{"formula": "CsHgI2Br", "sg": "Pbam", "xc": "r2SCAN+rVV10", "formation energy [eV per atom]": -0.99}
{"formula": "U2NiBe3", "sg": "P63/mmc", "xc": "r²SCAN", "volume [Å³ per atom]": 13.6}
{"formula": "CsCoO2", "sg": "Pna21", "case": "element: Co", "xc": "PBEsol+U+V", "mean U by linear response [eV]": 7.33, "mean V to the ligands by linear response [eV]": 1.78, "d share of the valence-band top by PBEsol+U+V [%]": 17}
{"formula": "EuMg2Bi2", "sg": "P-3m1", "experimental value": "volume = 30.90 Å³/atom (173 K, diffraction)", "xc": "r2SCAN+rVV10", "volume [Å³ per atom]": 30.8}
{"formula": "CsLiSiF6", "sg": "P3m1", "xc": "r2SCAN0", "magnetic moment [μB per atom]": 0.00}
{"formula": "NiOsAl2", "sg": "I4/mmm", "xc": "r²SCAN", "bulk modulus [GPa]": 212}
{"formula": "AlMoF6", "sg": "C2/m", "xc": "r2SCAN+U", "largest atomic moment [μB]": 1.71, "magnetisation [T]": 0.00, "lead of parallel spins over the best other order [meV per magnetic atom]": -107}
{"formula": "BaPdSi3", "sg": "I4mm", "xc": "r²SCAN", "density [g/cm³]": 5.46, "cohesive energy [eV/atom]": 4.53, "states at Fermi level [per eV per atom]": 0.35}